Task: estimate the DFT-PBEsol result for ordered Sn₀.₅Si₀.₅C (P3m1).
Answer: harmonic average of the effective mass of holes over crystal directions 0.465 m_0, Hill shear modulus 115.8 GPa, E_VRH 283.0 GPa, C11 332.1 GPa and C12 96.28 GPa

Q: What does DFT-PBEsol give for AgLiClBr (P3m1)?
A: The harmonic average of the effective mass of holes over crystal directions is 1.230 m_0.

Q: What does DFT (r2SCAN) give for CuSn₄P₃ (P6̄m2) (under 1 GPa)?
A: The mean density of states in a window of roughly ±0.2 eV centred on E_F is 0.423 states/eV per atom.

Experimentally, ZnTe (zinc blende, F-43m) has a highest zone-centre phonon of 177 cm⁻¹ (single crystal, 300 K, off-resonance Raman).
Task: estimate the PET-OMat-S+D3(BJ) (machine-learned potential) result for wurtzite zinc telluride (P6₃mc) (remark: without LO-TO splitting).
Answer: highest optical phonon frequency at Γ 185 1/cm

Q: What does vdW-DF-cx give for ordered GaP₀.₅As₀.₅ (F4̄3m) (remark: doubtful: it includes the strain energy of another functional's geometry)?
A: The energy relative to the P4̄m2 ordering is 1.784 meV per atom.

Q: What does PET-OMAD-S (machine-learned potential) give for Zn₄TeSSe₂ (P3m1) (-2% equibiaxial strain in (0001))?
A: The elastic strain energy is 7.235 meV per atom and the average in-plane stress (tensile positive) is -2.567 GPa.

Task: estimate the DFT (LDA) result for ordered Hg₀.₅Zn₀.₅S (P3m1) (+1% equibiaxial strain in (112̄0)).
Answer: V/N 21.8 Å³ per atom

Task: estimate the PBE+U result for La₂LuCr₃O₉ (P6₃cm).
Answer: net spin moment 0.00 Bohr magnetons per atom

Q: What does DFT-PBE give for Fe₅Pt₃ (Im3̄m) (fixed Fe₅Ni₃ cell)?
A: The mean density of states in a window of roughly ±0.2 eV centred on E_F is 1.266 states/eV per atom, the spin polarisation in the vicinity of the Fermi level is -66.80 % and the max. atomic spin moment m_s is 2.654 μ_B.

Task: estimate the DFT-PBEsol result for NbSnO₄ (Cmmm).
Answer: V/N 12.1 Å³ per atom

As measured, FeF2 (P42/mnm) has an ordered moment of 4.05 μB (for Fe, at a low temperature).
Q: What does PBE+U give for rutile iron difluoride?
A: The max. atomic spin moment m_s is 3.799 μ_B.

Task: estimate the MACE-MPA-0 (machine-learned potential) result for CdZnGeO₄ (Imma) (remark: without LO-TO splitting).
Answer: highest optical phonon frequency at Γ 574 1/cm

Q: What does DFT (r2SCAN) give for beta1-K₂ThF₆?
A: The calculated lowest direct bandgap is 7.310 eV.

Task: estimate the PBE+SOC result for ScTaAl₂As₂ (F222) (remark: doubtful: it includes the strain energy of another functional's geometry).
Answer: formation enthalpy -0.40 eV atom⁻¹

Task: estimate the DFT-PBE result for MnAg₂Sn (Fm3̄m) (remark: without LO-TO splitting).
Answer: highest optical phonon frequency at Γ 133 1/cm

Task: estimate the DFT (LDA) result for AuBr (P42/ncm) (-1.2% biaxial strain in the (001) plane).
Answer: calculated band-gap energy 1.30 eV